First-principles data

Calculations on ordered Ga0.8Al0.2As in Imm2 with PBE0@PBE yield a calculated bandgap energy of 2.07 eV. When Ga0.8Al0.2As (alloy, F-43m) is measured, the band gap is 1.76 eV (film, low temperature, -400 mV bias, photocurrent onset).

Calculations on cubic strontium titanate in Pm-3m with LDA yield a calculated bandgap energy of 1.80 eV. In experiments on it, the band gap is 3.2 eV (powder, photoelectrochemical photocurrent spectrum).

With LDA, we obtain for In4PAsSb2 in Pm a calculated bandgap energy of 0.00 eV.

With optB88-vdW, we obtain for Sb2Sr2MgFe2O8 in I4/mmm a calculated bandgap energy of 0.00 eV.

Calculations on Mg4ZrSnO8 in P2/m (ε_biax = +4.5% in the (001) plane) with HSE06@PBE yield a calculated bandgap energy of 4.66 eV.

With optB88-vdW, we obtain for Rb5PI2 in P4/mmm (at a pressure of 2 GPa) a calculated bandgap energy of 0.79 eV.

Calculations on GeSi5C6 in P3m1 with PBE0 yield a calculated bandgap energy of 3.37 eV.

Calculations on IrRh2 in P-3m1 with optB88-vdW yield a calculated bandgap energy of 0.00 eV.

Calculations on ordered Al0.5In0.5Sb in P-4m2 (uniaxial ε_[001] = +1.5%, ε⊥ = 0) with SCAN yield a calculated bandgap energy of 0.72 eV.

With vdW-DF-C09, we obtain for ordered Sn0.0625Ge0.0625Si0.875 in P-42m a calculated bandgap energy of 0.24 eV.

With r2SCAN+rVV10, we obtain for PtGe in F-43m a calculated bandgap energy of 0.00 eV. Measurements on PtGe (Pnma) find a band gap of 0 eV (a metal, no gap).

With HSE06@PBE, we obtain for GeSi2N4 in Pm (at a pressure of 3 GPa) a calculated bandgap energy of 5.38 eV.

Calculations on a 2D slab of ordered W0.5Mo0.5S2 (with the lattice vectors of WMoSe4) with HSE06 yield a calculated bandgap energy of 1.51 eV.

With HSE06@PBE, we obtain for Cs2PbF6 in Fm-3m (at a pressure of 2 GPa) a calculated bandgap energy of 5.75 eV.

Calculations on InGaN2 in P3m1 (+2.4% biaxial strain in the (0001) plane, other dimensions held) with GLLB-SC yield a calculated bandgap energy of 0.80 eV. As measured, In0.5Ga0.5N (alloy, wurtzite, P63mc) has a band gap of 1.75 eV (film, 295 K, optical absorption).

Calculations on Ti6AlSiC4 in P-6m2 (at a pressure of 8 GPa) with revPBE yield a calculated bandgap energy of 0.00 eV.

With rev-vdW-DF2, we obtain for PbGeO2 in P4/nmm a calculated bandgap energy of 1.25 eV.

With HSE06, we obtain for a 2D slab of WCrO6 (with the lattice vectors of WMoO6) (remark: doubtful) a calculated bandgap energy of 1.82 eV.

With PBE, we obtain for Ge2SiC in R3m (at a pressure of 8 GPa) a calculated bandgap energy of 0.00 eV.

Calculations on TaTi3Si4 in Pmmm (ε_biax = +1.6% in the (001) plane) with r2SCAN yield a calculated bandgap energy of 0.00 eV.

With WC, we obtain for a 2D slab of In3Al2GaSe6 (in-plane εxx = εyy = +0.75%) a calculated bandgap energy of 1.74 eV.

Calculations on Nb2Cr2CN in P4mm (+1.5% uniaxial strain along [100]) with PBE yield a calculated bandgap energy of 0.00 eV.

With PBE0@PBE, we obtain for RbBSe3 in P21/c (ε_biax = +1.6% in the (100) plane) a calculated bandgap energy of 3.27 eV.

With PBE, we obtain for PbGeSSe in Pmn21 a calculated bandgap energy of 0.46 eV.